First-principles data

r2SCAN+U+rVV10 predicts that Hf<sub>4</sub>VO<sub>8</sub> in C2/m, #12 has a formation energy of -3.12 eV per atom.
DFT (r2SCAN) predicts that PrNi<sub>2</sub>P<sub>2</sub> in I4/mmm, #139 has a formation energy of -1.04 eV per atom.
DFT (r2SCAN) predicts that the (11-20) face of Ba<sub>4</sub>ZrO<sub>6</sub> in R-3c, #167 has an ionisation energy of 3.65 eV.
DFT (r2SCAN) predicts that Al35ZrN36 in P3m1 has a V/N of 10.5 Å³ per atom.
DFT (r2SCAN) predicts that the (110) face of Hf<sub>5</sub>Ru<sub>3</sub> in P4/mmm, #123 has a specific surface energy of 2.09 J m⁻².
Experiment gives Ba3W2O9 (R-3c) a volume of 14.77 Å³/atom (diffraction). DFT (r2SCAN) predicts that Ba3W2O9 in R-3m has a V/N of 14.2 Å³ per atom.
DFT (r2SCAN) gives YAsTe in Pnma, #62 (NSP calculation) a V/N of 25.5 Å³ per atom.
r2SCAN+rVV10 gives NbRhSn in F-43m, #216 a calculated energy gap of 0.88 eV.
r2SCAN+rVV10 gives the (102) face of ErMn<sub>2</sub>Ge<sub>2</sub> in I4/mmm, #139 a specific surface energy of 1.49 J m⁻².
DFT (r2SCAN) predicts that AgMg<sub>2</sub>GaTe<sub>4</sub> in I-42m, #121 has a V/N of 32.2 Å³ per atom.
r2SCAN+rVV10 gives La<sub>2</sub>Ni<sub>2</sub>Cu in Immm, #71 a V/N of 19.2 Å³ per atom.
DFT (r2SCAN) gives SiTe in Cmc2<sub>1</sub>, #36 an electron density-of-states effective mass of 0.47 mₑ, a hole DOS mass of 1.69 mₑ, a smallest splitting between the lowest and next conduction bands near the conduction band minimum of 1.07 eV, an electron effective mass in the lightest direction of 0.15 mₑ, a maximum directional electron effective mass of 0.40 mₑ and an absolute CBM offset between spin channels of 0.00 eV.
r2SCAN+rVV10 predicts that the (02-21) surface of N3S3F3 in R-3 has a specific surface energy of 0.15 J m⁻².
r2SCAN+rVV10 predicts that CsMnAs in P4/nmm, #129 has an elongation ratio of the Wulff shape of 1, a Wulff shape flatness of 3.78, a Wulff area fraction of the main facet family of 66 %, a Wulff-averaged surface energy of 0.31 J m⁻², a ΔE<sub>f</sub> (5 nm particle) of -0.579 eV per atom and a sphericity of the equilibrium crystal shape of 0.68.
As measured, Ni3Bi2Se2 (C2/m) has a volume of 19.37 Å³/atom (diffraction). r2SCAN+rVV10 predicts that parkerite-type Ni<sub>3</sub>Bi<sub>2</sub>Se<sub>2</sub> has a V/N of 19.1 Å³ per atom.
DFT (r2SCAN) gives Mn<sub>2</sub>Ga<sub>2</sub>Si in P-3m1, #164 a formation energy of -0.14 eV per atom.
r2SCAN+rVV10 predicts that Cu2MgSnSe4 in I-4 has a V/N of 23.7 Å³ per atom.
r2SCAN+rVV10 predicts that SnSe<sub>5</sub> in C2/m, #12 has a V/N of 25.3 Å³ per atom.
DFT (r2SCAN) gives Ta<sub>3</sub>In in P4/mmm, #123 a bulk modulus K of 170 GPa.
DFT (r2SCAN) gives Cd<sub>2</sub>SiS<sub>4</sub> in I-42m, #121 a bulk modulus K of 38 GPa.
r2SCAN+rVV10 predicts that the (010) face of orthorhombic MgSiN<sub>2</sub> has an ionisation potential from a semi-local functional of 5.86 eV and a semilocal electron affinity χ = E<sub>vac</sub> − E<sub>C</sub> of 1.11 eV.
DFT (r2SCAN) predicts that rocksalt NbC has a surface energy γ of the lowest-energy face in its most stable termination at the carbon-rich limit of 1.49 J m⁻² and a work function of the most stable termination of the lowest-energy surface in the C-rich limit of 3.64 eV.
DFT (r2SCAN) predicts that the (130) surface of Ta3GaC in Cmcm (remark: on (130), next to Ta) has a r2SCAN E<sub>act</sub> for H<sub>2</sub>O_ads dissociation of 0.41 eV, a r2SCAN final-state (FS) energy of H<sub>2</sub>O split into neighbouring adsorbates of -2.21 eV and a H<sub>2</sub>O dissociation TS energy (r2SCAN) of -0.453 eV.
hybrid DFT (HSE06) gives PbZrO<sub>4</sub> in I4<sub>1</sub>/a, #88 a B (HSE06) of 176 GPa, a modulus of rigidity from HSE06 of 47 GPa and a HSE06 Young's modulus of 128 GPa.